When Hf5C4N (R-3m) is calculated with r²SCAN+rVV10 (remark: doubtful: it includes the strain energy of another functional's geometry), the formation enthalpy is -1.41 eV/atom. We ran MACE-MPA-0 (machine-learned potential) on HfTiSiGe (Pmm2) (remark: doubtful) and found that its formation enthalpy is -0.46 eV/atom. When orthorhombic Cs2Zn3CrP4 (C222) is calculated with DFT-PBE, the formation enthalpy is -0.38 eV/atom. When tetragonal Ba2ScSbO6 (P4/mmm) is calculated with SevenNet-l3i5 (machine-learned potential), the formation enthalpy is -2.59 eV/atom. We ran DFT (LDA) on rhombohedral ZnSiN2 (R3m) (remark: doubtful: it includes the strain energy of another functional's geometry) and found that its formation enthalpy is -0.82 eV/atom. We ran PET-OMat-S (machine-learned potential) on hexagonal Cr4AlN3 (P6_3/mmc) and found that its formation enthalpy is -0.41 eV/atom. When monoclinic PbGeF8 (C2/m) is calculated with DFT (LDA), the formation enthalpy is -2.23 eV/atom. When tetragonal ordered Ga0.75Al0.25As (P-4m2) is calculated with PBEsol+D3, the formation enthalpy is -0.35 eV/atom. When hexagonal HfSiC2 (P6_3mc) is calculated with rev-vdW-DF2, the formation enthalpy is -0.07 eV/atom. When orthorhombic Zn5Al3 (F222) is calculated with PET-OMat-S (machine-learned potential), the formation enthalpy is 0.03 eV/atom. We ran DFT-PBEsol on hexagonal Zr3Ti2Si3 (P6_3/mcm) and found that its formation enthalpy is -0.92 eV/atom. We ran DFT-PBE on In2Ga5As7 (P1) (remark: doubtful: it relaxed to a cell whose proportions differ from the given one's by over 8%) and found that its formation enthalpy is -0.30 eV/atom. When δ-CsPbI3 (Pnma) is calculated with WC, the formation enthalpy is -1.20 eV/atom. Experimentally, it has a formation enthalpy of -538.9 kJ/mol (solution calorimetry in DMSO). We ran PW91 on cubic GeTe (F-43m) and found that its formation enthalpy is 0.16 eV/atom. Measurements on GeTe (R3m) find a formation enthalpy of -49.6 kJ/mol (at 298 K). We ran DFT (LDA) on cubic PbHfO3 (Pm-3m) (remark: doubtful: it includes the strain energy of another functional's geometry) and found that its formation enthalpy is -2.94 eV/atom. When PbAl2HfO6 (P4/mmm) is calculated with DFT (LDA), the formation enthalpy is -3.00 eV/atom. We ran revPBE on rhombohedral SbNiO3 (R-3c) and found that its formation enthalpy is -0.71 eV/atom. When monoclinic ordered Sb2S1.5Se1.5 (P2/m) is calculated with r²SCAN+D3(BJ), the formation enthalpy is -0.28 eV/atom. We ran optB88-vdW on WMoTe4 (P-6m2) and found that its formation enthalpy is -0.11 eV/atom. We ran DFT-PBE on cubic Nd4FeGa12 (Im-3m) and found that its formation enthalpy is -0.53 eV/atom. When orthorhombic ordered Ta0.5Nb0.5N (Imm2) is calculated with DFT-PBE, the formation enthalpy is -1.16 eV/atom. We ran rev-vdW-DF2 on trigonal ZrSn3Se8 (P-3m1) and found that its formation enthalpy is -0.57 eV/atom. When monoclinic SnSi5C6 (Cm) is calculated with PET-OMAD-S (machine-learned potential), the formation enthalpy is -0.02 eV/atom. We ran DFT-PBE on hexagonal Zr2PbO3 (P-6m2) (remark: doubtful: it includes the strain energy of another functional's geometry) and found that its formation enthalpy is -2.10 eV/atom. We ran PET-OMat-S (machine-learned potential) on W5Nb (Cmmm) and found that its formation enthalpy is -0.02 eV/atom. We ran DFT-PBEsol on orthorhombic Tl2Li2SnS4 (Ibam) and found that its formation enthalpy is -0.71 eV/atom. We ran DFT-PBE on tetragonal Ni2NBr (P-4m2) (remark: doubtful: it includes the strain energy of another functional's geometry) and found that its formation enthalpy is 0.23 eV/atom. We ran MACE-MPA-0 (machine-learned potential) on hexagonal IrPtCu6 (P-6m2) and found that its formation enthalpy is 0.01 eV/atom. When monoclinic ordered In0.5Ga0.5AlO3 (Cm) is calculated with SevenNet-0 (machine-learned potential), the formation enthalpy is -2.36 eV/atom. When YIn3N4 (R-3m) is calculated with MACE-MPA-0 (machine-learned potential), the formation enthalpy is -0.22 eV/atom. We ran DFT-PBEsol on monoclinic YTaCl8 (P2) (remark: doubtful: it includes the strain energy of another functional's geometry) and found that its formation enthalpy is -1.85 eV/atom. When InBTeF4 (F-43m) is calculated with DFT-PBEsol, the formation enthalpy is -1.95 eV/atom.